DFT results

CdHg2Zn2Te5 in Imm2, No. 44, +1.5% uniaxial strain parallel to [100] by Stillinger-Weber (force field) -> lowest optical-branch frequency at the BZ center (negative for an imaginary mode) 33.10 cm-1
ScAlO3 in R32, No. 155 by AM05 (remark: doubtful) -> electron effective mass m* 3.19 m_0
SrCu2Ge2 in I4/mmm, No. 139 by LDA -> atomic volume 17.5 Å3/atom
Sn5Si3C4 in Pm by PBE -> volumetric mass density 5.336 g/cm³, mean nearest-neighbor separation 2.047 Å, a 6.593 Å, unit-cell parameter b 3.733 Å, lattice parameter c 9.180 Å, β (conventional cell) 91.30 degrees
zinc blende ZnS in F-43m, No. 216, +0.5% uniaxial strain parallel to [110] by PBE -> strain-induced change in total energy 0.113 meV/atom, tension-positive uniaxial stress 0.450 GPa
rock-salt RbF in Fm-3m by PBE -> atomic volume 23.7 Å3/atom; vs experimental value: volume = 22.43 Å³/atom (diffraction)
L12 PtNi3 in Pm-3m by LDA -> near-Fermi-level density of states (DOS, window half-width ≈ 0.2 eV) 1.711 states/eV per atom, spin polarization near the Fermi level -51.69 %, highest spin moment of any atom 0.587 Bohr magnetons
Sn4Ge2Se3Te3 in P2/m, No. 10 by r2SCAN -> a 7.428 Å, unit-cell parameter b 4.291 Å, lattice parameter c 10.55 Å, volumetric mass density 6.120 g/cm³, mean nearest-neighbor separation 3.011 Å, β (conventional cell) 90.05 degrees
B1 LaAs, -3% isotropic strain within the (001) plane by revPBE -> lowest optical-branch frequency at the BZ center (negative for an imaginary mode) 83.63 cm-1
Na4Ca2CS2 in P4/mmm, No. 123 by PET-OMat-S (machine-learned potential) -> bulk modulus 29 GPa
MgZnSi2O6 in R3, No. 146 by LDA -> atomic volume 8.7 Å3/atom
ordered W0.875Mo0.125 in P-4m2, No. 115, +1.6% uniaxial strain parallel to [001] by PET-OMAD-S (machine-learned potential) -> atomic volume 16.0 Å3/atom
VSnSe4 in P-3m1, No. 164, (0001)-layered antiferromagnetic order by PBE+D3(BJ) -> near-Fermi-level density of states (DOS, window half-width ≈ 0.4 eV) 0.501 states/eV per atom, highest spin moment of any atom 1.342 Bohr magnetons, relative energy vs. FM start 1.57 meV per V atom
YAlS3 in P63/mmc, No. 194, at p = 2.5 GPa by SCAN -> calculated direct gap E_g,dir 1.605 eV
zinc-blende CdTe in F-43m by CHGNet 0.3.0 (machine-learned potential) (remark: without LO-TO splitting) -> highest Γ-point phonon frequency 99 cm-1; vs experimental value: highest zone-centre phonon = 141 cm⁻¹ (Raman scattering)
SnPb3Se2Te2 in Pm, No. 6 by rVV10 -> atomic volume 33.2 Å3/atom
Sb2Te3, 2D slab, in-plane ε_xx = ε_yy = -3% by CHGNet 0.3.0 (machine-learned potential) -> strain-induced change in total energy 4.332 meV/atom, mean in-plane stress (σ_xx + σ_yy)/2 (negative in compression) -0.828 N/m
Cd2Ge2N3Cl3 in R3 by PBEsol -> ΔH_f -0.26 eV/atom
GeSSe, sheet, +1.5% biaxial strain in its plane by LDA (remark: doubtful) -> conduction band minimum below the vacuum level 6.09 eV
SrCaZr2O6 in Imm2 by PBEsol (remark: doubtful) -> hole conductivity effective mass (directional harmonic mean) 0.860 m_0
Mg3ZnSi2O8 in R-3m by AM05 -> hole conductivity effective mass (directional harmonic mean) 1.371 m_0
Sn2SeCTe5 in P3m1, No. 156, at p = 2 GPa by rev-vdW-DF2 (remark: doubtful) -> near-Fermi-level density of states (DOS, window half-width ≈ 0.2 eV) 0.223 states/eV per atom
GaB2N3 in Imm2, No. 44, -1.6% isotropic strain within the (001) plane by PBEsol -> lowest optical-branch frequency at the BZ center (negative for an imaginary mode) 274.6 cm-1, ⟨ε_∞⟩ 5.219, long-wavelength index of refraction (isotropic average) 2.284
IrAg in P-6m2 by PBE -> volumetric mass density 15.63 g/cm³, mean nearest-neighbor separation 2.749 Å, a 2.749 Å, lattice parameter c 4.872 Å, average distance from the Ir site to its 12 nearest neighbors 2.828 Å
Fe2Pt3Ni3 in Pmm2, No. 25, +2.4% isotropic strain within the (001) plane by PBEsol -> net spin moment 1.20 Bohr magnetons per atom
cubic BaNbO3, -2% isotropic strain within the (001) plane by PBE -> near-Fermi-level density of states (DOS, window half-width ≈ 0.2 eV) 0.246 states/eV per atom, strain-induced change in total energy 13.49 meV/atom, ⟨σ_∥⟩ (tension positive) -8.096 GPa
B2 KBr, at p = 2 GPa by PBEsol -> a 3.820 Å, volumetric mass density 3.546 g/cm³, mean nearest-neighbor separation 3.308 Å, minimum first-shell coordination distance d_min of K 3.308 Å, maximum distance from K to its first-shell neighbors 3.308 Å, volume change -8.363 %; vs experimental value: KBr (rocksalt, Fm-3m) at ambient pressure: density = 2.75 g/cm³
Mg3SSeTe in P3m1, No. 156 by PBE -> hole conductivity effective mass (directional harmonic mean) 0.468 m_0, isotropic shear modulus μ (Hill approximation) 15.65 GPa, Hill-averaged Young's modulus 41.88 GPa, stiffness matrix element C11 68.59 GPa, stiffness matrix element C12 31.37 GPa
In6PNAs4 in Pmm2, -1.2% biaxial strain in the (001) plane by GFN1-xTB (tight binding) -> strain-induced change in total energy 1.344 meV/atom, ⟨σ_∥⟩ (tension positive) -0.705 GPa
Co2PdPt in P21/m, No. 11 by EAM (force field) -> atomic volume 13.0 Å3/atom
Na2LiS3 in Amm2, No. 38, +2% isotropic strain within the (001) plane by RPBE -> hole conductivity effective mass (directional harmonic mean) 0.932 m_0
Ba2H6CoO6 in P21/c, No. 14, +1.2% isotropic strain within the (010) plane by SevenNet-l3i5 (machine-learned potential) -> atomic volume 11.3 Å3/atom; vs experimental value: unstrained Ba2H6CoO6 (P21/c): volume = 10.73 Å³/atom (298 K, diffraction)